[GAM] Be₂CdZnS₄ (space group No. 156): bulk modulus K = 67 GPa
[optB88-vdW] FePdNi₂B₂ (space group No. 42) (remark: not the ground state): magnetic moment = 0.34 μ_B/atom
[r²SCAN] Sn5S2SeTe2 (space group C2/m): crystal density = 5.871 g/cc, average distance from each atom to its closest neighbor = 2.951 angstrom, cell parameter a = 14.26 angstrom, b-axis length = 4.296 angstrom, c lattice constant = 10.49 angstrom, β angle of the conventional unit cell = 119.2 degrees
[PBEsol+SOC] VGa (space group No. 63), in the unit cell of TaGa: mean density of states in a window of roughly ±0.2 eV centred on EF = 0.544 states/eV per atom
[r²SCAN] InGaSb₂ (space group No. 160): minimum optical phonon frequency ω_min at the Γ point (imaginary modes negative) = 30.73 cm⁻¹, average κL at 300 K = 11.56 W m-1 K-1, κL perpendicular to c at 300 K = 12.53 W m-1 K-1, directionally averaged lattice thermal conductivity at 300 K without isotope scattering = 11.68 W m-1 K-1 [measured: Ga0.5In0.5Sb (alloy, F-43m): thermal conductivity 0.053 W/(cm K) (polycrystal, 300 K)]
[HSE06] NbPtCu (space group No. 187): bulk modulus K = 221 GPa
[PET-OMat-S (machine-learned potential)] Co₆In₂CN (space group No. 225): polycrystalline transverse sound velocity = 3.070 km/s, Debye temperature from elastic constants = 455.1 K
[HSE06] Hg₄SSe₂Te (space group No. 65): atomic volume = 24.1 A^3/atom
[HSE06] In₂S₃ (space group No. 15): calculated smallest valence-to-conduction band gap at the same k-point = 1.612 eV [measured: In2S3 (β, tetragonal, spinel type, I41/amd): smallest direct gap 2.03 eV]
[PBEsol] PdZnF₆ (space group No. 148): atomic volume = 12.3 A^3/atom [measured: volume 12.10 Å³/atom (diffraction)]
[PBEsol] MgZnO₂ (space group No. 160), biaxially strained by +3.6% in the (101̄0) plane, cell otherwise fixed: strain energy = 24.84 meV atom⁻¹, ⟨σ∥⟩ (tension positive) = 9.430 GPa
[PBEsol] Ag2CdSiS4 (space group I-42m): atomic volume = 21.5 A^3/atom
[r²SCAN] Mg₃BN₃ (space group No. 123), starting symmetry: Pmmm: atomic volume = 10.7 A^3/atom [measured: Mg3BN3 (P63/mmc): volume 12.46 Å³/atom (diffraction)]
[SevenNet-0 (machine-learned potential)] CrCo₂Ga (space group No. 139): maximum zone-centre phonon frequency ω_max of the modelled cell = 216.7 cm⁻¹
[r²SCAN+D3(BJ)-ATM] ScGaO₃ (space group No. 155): heat of formation = -2.94 eV per atom
[PBEsol] LiAlSe2 (space group P-4m2): atomic volume = 22.6 A^3/atom
[PET-OMAD-S (machine-learned potential)] Ca₂Sn₃O₈ (space group No. 12), at 15 GPa: atomic volume = 12.4 A^3/atom
[HSE06] CdSnS₂ (space group No. 186): calculated band gap = 1.45 eV
[PBEsol] Sc2NaCuO4 (space group R-3m), 1 + 1 superlattice: CBM effective mass = 0.90 m_e
[HSE06] CsRbLi₂S₂ (space group No. 99) (remark: without LO-TO splitting): maximum zone-center phonon frequency (no LO-TO splitting) = 390 cm⁻¹
[PBEsol] ZnLa₂ (space group No. 63): Debye temperature from elastic constants = 188.0 K
[r²SCAN] Mo2Cr3Fe (space group R-3m), at 12 GPa: volume strain εV = -3.850 %
[PBEsol] IrNiIn₄ (space group No. 123), in the unit cell of IrNiSn₄: mean density of states in a window of roughly ±0.2 eV centred on EF = 0.474 states/eV per atom
[r²SCAN] InAl4As4Sb (space group Imm2): atomic volume = 25.2 A^3/atom